{"compound": "rock-salt HfN", "method": "RPBE", "remark": "without LO-TO splitting", "top optical phonon [cm-1]": 473}
{"compound": "CdHF", "space_group": "F-43m", "method": "PET-OMat-S (machine-learned potential)", "remark": "without LO-TO splitting", "top optical phonon [cm-1]": 525}
{"compound": "tetragonal SnK2BrClI4", "space_group": "I4mm, no. 107", "method": "GGA-PBEsol", "remark": "without LO-TO splitting", "top optical phonon [cm-1]": 268}
{"compound": "cubic SnZr3", "space_group": "Fm-3m, no. 225", "method": "GGA-PBEsol", "remark": "without LO-TO splitting", "top optical phonon [cm-1]": 184}
{"compound": "monoclinic AlBi3O6", "space_group": "Cm, no. 8", "method": "MACE-MPA-0 (machine-learned potential)", "remark": "without LO-TO splitting", "top optical phonon [cm-1]": 615}
{"compound": "spinel CdCr2S4", "space_group": "Fd-3m", "system": "-0.5% biaxial strain in the (001) plane", "method": "PET-OMat-S (machine-learned potential)", "remark": "without LO-TO splitting", "top optical phonon [cm-1]": 372, "experiment": "unstrained CdCr2S4 (cubic spinel, Fd-3m): highest zone-centre phonon 396 cm⁻¹ (single crystal, Raman scattering)"}
{"compound": "CdMnS2", "space_group": "P3m1", "system": "on the lattice of CdMnSe2", "method": "SevenNet-0 (machine-learned potential)", "remark": "without LO-TO splitting", "top optical phonon [cm-1]": 231}
{"compound": "hexagonal Ga5Ba", "space_group": "P6/mmm, no. 191", "method": "GGA-PBE", "remark": "without LO-TO splitting", "top optical phonon [cm-1]": 145}
{"compound": "tetragonal PdCoFe2", "space_group": "P4/mmm, no. 123", "method": "SevenNet-l3i5 (machine-learned potential)", "remark": "doubtful: it relaxed to a cell whose proportions differ from the given one's by over 8%; without LO-TO splitting", "top optical phonon [cm-1]": 217}
{"compound": "tetragonal Al2CuRh", "space_group": "P4mm, no. 99", "method": "PET-OMat-S (machine-learned potential)", "remark": "without LO-TO splitting", "top optical phonon [cm-1]": 341}
{"compound": "rutile TiO2", "method": "GGA-PBEsol", "remark": "without LO-TO splitting", "top optical phonon [cm-1]": 794, "experiment": "highest zone-centre phonon 24.78 THz, or 826.6 cm⁻¹ (rutile, B2g mode, Raman scattering)"}
{"compound": "NiAs-type PtSb", "method": "PET-OMAD-S (machine-learned potential)", "remark": "without LO-TO splitting", "top optical phonon [cm-1]": 181}
{"compound": "rhombohedral TiBiLaScO6", "space_group": "R3, no. 146", "method": "CHGNet 0.3.0 (machine-learned potential)", "remark": "without LO-TO splitting", "top optical phonon [cm-1]": 513}
{"compound": "tetragonal Ag3Li2", "space_group": "I4/mmm, no. 139", "method": "MACE-MPA-0 (machine-learned potential)", "remark": "without LO-TO splitting", "top optical phonon [cm-1]": 312}
{"compound": "monoclinic Ga6P4SbAs", "space_group": "Pm, no. 6", "method": "GFN1-xTB (tight binding)", "remark": "without LO-TO splitting", "top optical phonon [cm-1]": 324}
{"compound": "MoS2", "system": "sheet, +2.4% biaxial strain in its plane", "method": "BLYP", "remark": "without LO-TO splitting", "top optical phonon [cm-1]": 421}
{"compound": "orthorhombic Sn3Sb", "space_group": "Pmmm, no. 47", "method": "LDA", "remark": "without LO-TO splitting", "top optical phonon [cm-1]": 128}
{"compound": "SnS2O6", "space_group": "Pa-3", "method": "SevenNet-l3i5 (machine-learned potential)", "remark": "without LO-TO splitting", "top optical phonon [cm-1]": 971}
{"compound": "ZrTi", "space_group": "Pm-3m", "system": "on the lattice of ZrRh", "method": "GGA-PBE", "remark": "without LO-TO splitting", "top optical phonon [cm-1]": 230}
{"compound": "hexagonal BAl2N3", "space_group": "P63mc, no. 186", "method": "GGA-PBEsol", "remark": "without LO-TO splitting", "top optical phonon [cm-1]": 1164}
{"compound": "tetragonal NbTaLi2O6", "space_group": "P4/m, no. 83", "method": "SevenNet-l3i5 (machine-learned potential)", "remark": "without LO-TO splitting", "top optical phonon [cm-1]": 859}
{"compound": "rhombohedral RhMo", "space_group": "R-3m, no. 166", "system": "-1% biaxial strain parallel to (0001)", "method": "PET-OMAD-S (machine-learned potential)", "remark": "without LO-TO splitting", "top optical phonon [cm-1]": 188}
{"compound": "NaCl", "system": "fixed NaBr cell", "method": "SevenNet-0 (machine-learned potential)", "remark": "without LO-TO splitting", "top optical phonon [cm-1]": 80, "experiment": "NaCl (Fm-3m): highest zone-centre phonon 164 cm⁻¹ (film, far-infrared transmission)"}
{"compound": "trigonal Ce2NAs", "space_group": "P3m1, no. 156", "method": "PET-OMat-S (machine-learned potential)", "remark": "without LO-TO splitting", "top optical phonon [cm-1]": 321}
{"compound": "hexagonal InCoNi", "space_group": "P63/mmc, no. 194", "method": "PET-OMat-S (machine-learned potential)", "remark": "without LO-TO splitting", "top optical phonon [cm-1]": 250}
{"compound": "rhombohedral NbTaNa2O6", "space_group": "R3, no. 146", "system": "+1.5% biaxial strain parallel to (0001)", "method": "SevenNet-0+D3(BJ) (machine-learned potential)", "remark": "without LO-TO splitting", "top optical phonon [cm-1]": 905}
{"compound": "beta-tridymite SiO2", "space_group": "P63/mmc", "system": "+0.8% uniaxial strain along [0001]", "method": "non-SCC DFTB (tight binding)", "remark": "without LO-TO splitting", "top optical phonon [cm-1]": 1272, "experiment": "unstrained SiO2 (rutile (stishovite), P42/mnm): highest zone-centre phonon 967 cm⁻¹ (Raman scattering)"}
{"compound": "ZnGeN2", "space_group": "R3m", "method": "GGA-PBEsol", "remark": "without LO-TO splitting", "top optical phonon [cm-1]": 767, "experiment": "ZnGeN2 (Pna21): highest zone-centre phonon 785.9 cm⁻¹ (single crystal, polarized micro-Raman)"}
{"compound": "rhombohedral GaCuC2O6", "space_group": "R-3, no. 148", "method": "MACE-MPA-0 (machine-learned potential)", "remark": "without LO-TO splitting", "top optical phonon [cm-1]": 1330}
{"compound": "MoSe2", "system": "2D form", "method": "Stillinger-Weber (force field)", "remark": "without LO-TO splitting", "top optical phonon [cm-1]": 403}
{"compound": "cubic Laves phase SrPd2", "space_group": "Fd-3m", "method": "GGA-PBEsol", "remark": "without LO-TO splitting", "top optical phonon [cm-1]": 221}
{"compound": "cubic WO3", "space_group": "Pm-3m, no. 221", "system": "-0.5% axial strain in the [110] direction", "method": "PET-OMAD-S (machine-learned potential)", "remark": "without LO-TO splitting", "top optical phonon [cm-1]": 590}